Calculations on In3P2As in No. 21 (uniaxial [010] strain of +1.5%) with DFT-PBE yield an average volume per atom of 28 Å3/atom.
With MACE-MPA-0+D3(BJ) (machine-learned potential), we obtain for In6Se5S in No. 8 an average volume per atom of 30 Å3/atom.
With r2SCAN+rVV10, we obtain for BiSbSe3 in No. 160 an average volume per atom of 28 Å3/atom.
Experiment gives MnS (Fm-3m) a volume of 17.82 Å³/atom (diffraction). With DFT (r2SCAN), we obtain for α-MnS (remark: not the ground state) an average volume per atom of 18 Å3/atom.
Experimentally, unstrained BiFeO3 (R3c) has a volume of 12.47 Å³/atom (295 K, diffraction). Calculations on rhombohedral BiFeO3 (+1.2% biaxial strain parallel to (0001)) with DFT-PBEsol yield an average volume per atom of 12 Å3/atom.
With PET-OMat-S (machine-learned potential), we obtain for TaNbP2 in C2 (C2 order) an average volume per atom of 16 Å3/atom.
Experimentally, Ag (Fm-3m) has a volume of 17.06 Å³/atom (diffraction). Calculations on body-centered cubic Ag with rSCAN yield an average volume per atom of 17 Å3/atom.
Calculations on ordered In0.5Ga0.5N in No. 156 with DFT-PBE yield an average volume per atom of 14 Å3/atom.
Calculations on Mo2RhPt in No. 25 (+1.6% biaxial strain parallel to (100)) with MACE-MPA-0 (machine-learned potential) yield an average volume per atom of 15 Å3/atom.
With PET-OMat-S (machine-learned potential), we obtain for ZnSnN2 in R3m an average volume per atom of 14 Å3/atom.
Experiment gives unstrained PbHfO3 (Pbam) a volume of 13.97 Å³/atom (diffraction). With DFT (LDA), we obtain for PbHfO3 in No. 160 (-1% biaxial strain parallel to (0001)) an average volume per atom of 14 Å3/atom.
With PBE+U, we obtain for RbCuFeO2 in No. 12 an average volume per atom of 19 Å3/atom.
With DFT-PBEsol, we obtain for Fe5Pt2Ni3 in P4/mmm (-1% biaxial strain in the (001) plane) an average volume per atom of 12 Å3/atom.
Measurements on KCdF3 (Pnma) find a volume of 16.13 Å³/atom (diffraction). Calculations on cubic perovskite KCdF3 with DFT-PBE yield an average volume per atom of 18 Å3/atom.
With TPSS, we obtain for CaYPS in No. 123 (-2.4% biaxial strain parallel to (100)) an average volume per atom of 22 Å3/atom.
With DFT (LDA), we obtain for ordered CdSe0.25S0.75 in No. 221 an average volume per atom of 20 Å3/atom.
Calculations on ordered Ge0.6Si0.4 in No. 166 (-2.4% biaxial strain parallel to (0001)) with GFN1-xTB (tight binding) yield an average volume per atom of 23 Å3/atom.
With DFT-PBE, we obtain for LuNi9Hg2 in No. 127 an average volume per atom of 14 Å3/atom.
Calculations on CsInMo2O8 in No. 164 with DFT-PBEsol yield an average volume per atom of 20 Å3/atom.
With DFT-PBE, we obtain for Co5PdNi in Cm (+1% biaxial strain in the (001) plane) an average volume per atom of 12 Å3/atom.
Experiment gives unstrained In6WO12 (R-3) a volume of 12.19 Å³/atom (diffraction). With DFT-PBEsol, we obtain for In6WO12 in No. 148 (uniaxial [11-20] strain of +2%) an average volume per atom of 12 Å3/atom.
With DFT-PBEsol, we obtain for CuAc4HgGe2 in No. 166 an average volume per atom of 28 Å3/atom.
With DFT-PBEsol, we obtain for Cd5Zn5S2Te8 in No. 8 an average volume per atom of 29 Å3/atom.
When unstrained SrTiO3 (Pm-3m) is measured, the volume is 11.91 Å³/atom (diffraction). With DFT-PBEsol, we obtain for cubic perovskite SrTiO3 (+1.6% biaxial strain parallel to (110)) an average volume per atom of 12 Å3/atom.
With SevenNet-l3i5+D3(BJ) (machine-learned potential), we obtain for layered perovskite K2MnF4 an average volume per atom of 17 Å3/atom.
With DFT (LDA), we obtain for Ti4H5 in No. 111 an average volume per atom of 9 Å3/atom.
Measurements on Ba2SiO4 (Pnma) find a volume of 15.84 Å³/atom (diffraction). With PET-MAD-S 1.6 (machine-learned potential), we obtain for orthorhombic Ba2SiO4 in No. 62 an average volume per atom of 16 Å3/atom.
As measured, unstrained MgTe (P63mc) has a volume of 33.00 Å³/atom (diffraction). With DFT-PBE, we obtain for wurtzite MgTe (+1.5% biaxial strain parallel to (0001)) an average volume per atom of 35 Å3/atom.
Calculations on InAlPAs in R3m (+3% biaxial strain in the (0001) plane) with DFT (r2SCAN) yield an average volume per atom of 25 Å3/atom.
Calculations on Pb3Ge2Si in No. 156 (1.5 GPa) with PET-OMat-S (machine-learned potential) yield an average volume per atom of 32 Å3/atom.
With GFN1-xTB (tight binding), we obtain for InGa4AlP6 in No. 8 (+1% biaxial strain parallel to (100)) an average volume per atom of 23 Å3/atom.
In experiments on unstrained GaP (F-43m), the volume is 20.24 Å³/atom (diffraction). With DFT-PBE, we obtain for 2H-GaP (uniaxial [11-20] strain of -1.2%) an average volume per atom of 21 Å3/atom.